First-principles data

Crystal; Symmetry; Case; Theory; Remark; Calculated band gap [eV]; measured
Mg2HgCdS4; I-42m, #121; start: r²SCAN; GW (G0W0 from r²SCAN); -; 3.1; -
Y3InC; Pm-3m, #221; -; r²SCAN+rVV10; -; 0.0; -
Mg2Ti2O5Cl2; I4/mmm, #139; -; r²SCAN+rVV10; -; 2.6; -
Zn3BeTe4; I-42m, #121; -; G0W0 with spin-orbit coupling; -; 2.8; -
Ag2ZnSnTe3S; Cm, #8; -; HSE06; -; 0.5; -
Nb2O3; C2/c, #15; -; HSE06; -; 0.0; -
Ba2CdAs2; Cmc21; -; r²SCAN+rVV10; -; 0.8; -
Mg2ZrO4; Pbam; -; r2SCAN; -; 4.4; -
YCr(BO3)2; R-3, #148; -; HSE06; -; 5.2; -
K2BeSe2; Ibam; -; HSE06; -; 3.7; -
GaAl7N8; Cm; -; r2SCAN; -; 4.5; -
Hf6OsBi2; P-62m, #189; -; r2SCAN; -; 0.0; -
BaGa2As2; P2_1/c, #14; -; HSE06; -; 1.8; -
Tl2HfF6; P-3m1, #164; -; HSE06; -; 6.0; -
X1-Tb2SiO5; -; -; r2SCAN; 4f levels left out; 5.4; -
HfNiGe; Pnma, #62; -; r²SCANh; -; 0.0; -
YIn(AsO4)2; I-4m2, #119; -; B3LYP; -; 4.5; -
Tl2HgBr8; C2/m, #12; -; HSE06; -; 1.8; -
CsThSe2; P6_3/mmc, #194; -; HSE06; -; 0.0; -
BaSnS3; Pnma, #62; -; DD-r²SCANH with spin-orbit coupling; -; 2.0; -
CsPrHgSe3; Cmcm, #63; -; DD-r²SCANH; 4f levels left out; 2.7; -
BaSrCaIn6O12; P-6; -; HSE06; -; 3.5; -
half-Heusler YPdBi; -; -; r2SCAN; -; 0.2; band gap 0.1 eV (4.6 K, scanning tunnelling spectroscopy)
AgCu2PS4; Pmn21; -; TASK; -; 2.1; -